First-principles data

With mTASK, we obtain for Pt$_{3}$Co (Pm$\bar{3}$m) (biaxially strained by +2% in the (110) plane) a DOS near E$_{F}$ (about ±0.2 eV) of 0.704 states/eV per atom, a ⟨v$_{F}$⟩ of 4.571 10⁵ m/s, a degree of spin polarisation around E$_{F}$ of -10.16 % and a largest single-site spin moment (m$_{max}$) of 2.428 μB. In experiments on unstrained Pt3Co (Pm-3m), the ordered moment is 1.64 μB (for Co, polarized neutron diffraction).

Calculations on GeSe$_{2}$ (germanium(IV) selenide) (Pa$\bar{3}$) with DFT-LDA (remark: doubtful: it includes the strain energy of another functional's geometry) yield a relative total energy (P41212 phase taken as zero) of 84.13 meV/atom.

With HSE06 hybrid DFT, we obtain for TiZr$_{4}$LuGe$_{4}$ (P4/m) an elastic stiffness c33 of 210.0 GPa, an elastic stiffness c44 of 100.5 GPa, a Poisson's ratio (Hill) of 0.244, a v$_{L}$ (polycrystal) of 5.494 km s⁻¹, a S-wave velocity of the polycrystalline material of 3.199 km s⁻¹ and a Debye temperature Θ$_{D}$ from the average sound velocity of 393.8 K.

With SCAN, we obtain for Cd2SnSiAs4 (Aem2) (remark: doubtful: it includes the strain energy of another functional's geometry) a total-energy difference E − E(ordered I$\bar{4}$) of 22.33 meV/atom.